We ran DFT-r2SCAN on ZnNiCa (Imma) and found that its reflectance at a wavelength of 450 nm is 56 %, its reflectance at a wavelength of 550 nm is 57 %, its reflectance at a wavelength of 633 nm is 58 % and its reflectance at a wavelength of 650 nm is 58 %.
We ran DFT-r2SCAN on Ca5ZnIn4 (P4/mmm) and found that its ⟨V_Bader⟩(Ca) is 15.6 Å^3, its ⟨V_Bader⟩(Zn) is 34.6 Å^3 and its ⟨V_Bader⟩(In) is 40.7 Å^3.
When TcYSr2O6 (P21/c) is calculated with DFT-r2SCAN, the magnetization is 0.17 T.
When TiMnSr2O6 (Fm-3m) is calculated with r2SCAN+U, the bulk-to-shear modulus ratio is 1.51, the P-wave velocity V_P is 8.10 km/s, the v_t is 4.81 km/s, the average sound velocity is 5.32 km/s, the Debye temperature θ_D is 704 K and the minimum phonon thermal conductivity is 1.9 W/(m K).
We ran DFT-r2SCAN on ZnHfSc (I4mm) and found that its minimum hafnium–zinc bond distance d_min is 2.90 Å and its minimum scandium–zinc bond distance d_min is 2.93 Å.
When NbCr3S8 (R-3m) is calculated with DFT-r2SCAN, the local magnetic moment on Cr is 2.53 Bohr magnetons and the local magnetic moment on Nb is 0.07 Bohr magnetons.
We ran DFT-r2SCAN on Zr3Zn4Sn2 (C2/m) and found that its mean atoms-in-molecules (AIM) charge on Zr is 1.27 e, its mean atoms-in-molecules (AIM) charge on Zn is -0.45 e and its mean atoms-in-molecules (AIM) charge on Sn is -1.01 e.
We ran DFT-r2SCAN on HgRa3Ge2O8 (P-3m1) and found that its mean atoms-in-molecules (AIM) charge on Ra is 1.65 e, its mean atoms-in-molecules (AIM) charge on Hg is 1.13 e, its mean atoms-in-molecules (AIM) charge on Ge is 2.37 e and its mean atoms-in-molecules (AIM) charge on O is -1.35 e.
We ran DFT-r2SCAN on ZnPt4Sr2Ge3 (P-4m2) and found that its shear elastic modulus is 19.6 GPa, its E is 55.5 GPa, its Poisson's ratio ν is 0.42, its calculated density is 10.5 g/cm³, its bulk modulus of elasticity is 110 GPa and its universal anisotropy index (5G_V/G_R + K_V/K_R − 6) is 6.0.
We ran DFT-r2SCAN on Cd4Ag3 (Immm) and found that its real part ε_1 of the complex permittivity for 633 nm light is -17 and its imaginary part of the dielectric function at 633 nm is 16.
When Cu4PdSr2Sb3 (P-4m2) is calculated with DFT-r2SCAN, the DOS at the Fermi level is 0.23 per eV per atom.
When Mo2ZrB4 (Immm) is calculated with DFT-r2SCAN, the Zr-site V_zz is 1.25 ×10²¹ V/m², the electric field gradient asymmetry η at the zirconium nucleus is 0.57, the absolute value of eQV_zz/h at the zirconium nucleus is 5.34 MHz, the highest nuclear quadrupole resonance frequency of zirconium is 1.52 MHz, the Mo-site V_zz is 5.03 ×10²¹ V/m² and the electric field gradient asymmetry η at the molybdenum nucleus is 0.82.
We ran DFT-r2SCAN on Au5Cu4Ge (P4/mmm) and found that its small-sphere absorption in water over the 400–700 nm range is 22 μm²/μm³ and its small-sphere absorption in water over the 700–1350 nm range is 2.4 μm²/μm³.
We ran DFT-r2SCAN on Ca2MgZn2 (C2/c) and found that its Ca 3d partial density of states at the Fermi level per eV per Ca atom is 0.68 and its Zn 3d partial density of states at the Fermi level per eV per Zn atom is 0.005.
When Rh12Sr2Si7 (P-6) is calculated with DFT-r2SCAN, the bare Drude plasma energy is 2.05 eV, the minimum unscreened ħω_p over polarizations is 1.74 eV, the lowest-energy plasmon is 17.68 eV, the plasmonic figure of merit −ε′/ε″ at 633 nm is 0.08, the percentage of solar radiation absorbed by an opaque slab is 42 % and the visible light transmittance of a 10 nm film is 23 %.
We ran r2SCAN+rVV10 on GaBiSe3 (Ama2) and found that its ⟨V_Bader⟩(Bi) is 24.5 Å^3, its ⟨V_Bader⟩(Ga) is 15.3 Å^3 and its ⟨V_Bader⟩(Se) is 35.0 Å^3.
We ran r2SCAN+rVV10 on Ti3Rb3P7S25 (P63) and found that its bulk-to-shear modulus ratio is 2.44, its P-wave velocity V_P is 3.21 km/s, its v_t is 1.65 km/s, its average sound velocity is 1.85 km/s, its Debye temperature θ_D is 186 K and its minimum phonon thermal conductivity is 0.41 W/(m K).
When C4H4CuN4O6 (Pmna) is calculated with r2SCAN+rVV10, the cell volume per atom is 10 A^3/atom. In experiments on it, the volume is 10.50 Å³/atom (100 K, diffraction).
When Ta7AlN8 (Fm-3m) is calculated with DFT-r2SCAN, the interband ε_2 at 0.5 eV is 160, the interband ε_2 at 0.75 eV is 101, the interband ε_2 at 1 eV is 68, the interband ε_2 at 1.25 eV is 47, the interband ε_2 at 1.5 eV is 26 and the interband ε_2 at 2 eV is 12.
When SnSb2O3Br2 (P21/m) is calculated with r2SCAN+rVV10, the ⟨V_Bader⟩(Sn) is 25.5 Å^3, the ⟨V_Bader⟩(Sb) is 23.5 Å^3, the ⟨V_Bader⟩(O) is 14.3 Å^3 and the ⟨V_Bader⟩(Br) is 38.5 Å^3.
When Cs4K3NaF8 (R-3m) is calculated with DFT-r2SCAN, the in-plane electron effective mass m*_ab is 0.47 m₀ and the electron mass parallel to the c-axis is 0.75 m₀.
When WSe2 (P-6m2) is calculated with r2SCAN+rVV10, the m* of holes parallel to the (001) plane is 1.1 m₀ and the hole effective mass along the c axis is 0.87 m₀. As measured, WSe2 (1H monolayer, P63/mmc) has a hole mass of 0.4 m_e (monolayer, doped, scanning SET compressibility). As measured, WSe2 (monolayer, P63/mmc) has a hole mass of 0.45 m_e (monolayer, temperature dependence of Shubnikov-de Haas oscillation amplitude).
When Zr7Sr2O16 (R-3) is calculated with DFT-HSE06, the calculated E_g^dir is 5.83 eV and the bandgap calculated with spin–orbit coupling (SOC) is 5.67 eV.
When MnCeNa2Cl8 (P2/m) is calculated with r2SCAN+U+rVV10, the magnetic transition temperature (MFA) is 13 K, the paramagnetic Curie temperature θ_p is 13 K, the magnon bandwidth W is 2.7 meV, the spin-wave stiffness is 4.3 meV Å² and the A_exch is 0.03 pJ/m.
When Cu2YGdO4 (P-3m1) is calculated with DFT-r2SCAN, the average on-site plus induced spin moment μ_s per Gd is 7 Bohr magnetons.
We ran DFT-r2SCAN on UCuSr2O6 (C2/m) and found that its hole effective mass along the c axis is 1.6 m₀ and its hole effective mass along [010] is 1.9 m₀.
When Co3B7O13Cl (R3c) is calculated with DFT-HSE06, the calculated E_g^dir is 4.94 eV.
When RhMnZrHf (P4mm) is calculated with DFT-r2SCAN, the mean atoms-in-molecules (AIM) charge on Hf is 1.36 e, the mean atoms-in-molecules (AIM) charge on Zr is 1.36 e, the mean atoms-in-molecules (AIM) charge on Mn is -1.16 e and the mean atoms-in-molecules (AIM) charge on Rh is -1.56 e.
When Rb2PaF6 (P42/mnm) is calculated with DFT-HSE06, the calculated E_g^dir is 2.93 eV.
When Ca2Ce3NpN6 (C2/m) is calculated with DFT-r2SCAN, the calculated VBM–CBM gap is 0.0 eV.
We ran DFT-r2SCAN on Al5Pt6Mn (C2/m) and found that its ⟨V_Bader⟩(Mn) is 10.6 Å^3, its ⟨V_Bader⟩(Pt) is 22.9 Å^3 and its ⟨V_Bader⟩(Al) is 5.1 Å^3.
We ran r2SCAN shifted to the HSE06 gap on Cs2AmAs2O8 (I41/amd) and found that its refractive index extrapolated to infinite wavelength is 1.89, its clamped-ion dielectric permittivity ε(∞) is 3.58, its RI at 589 nm is 2.22, its birefringence Δn at long wavelengths is 0.093, its birefringence at a wavelength of 589 nm is 0.536 and its direct absorption onset at α = 1 μm⁻¹ is 2.03 eV.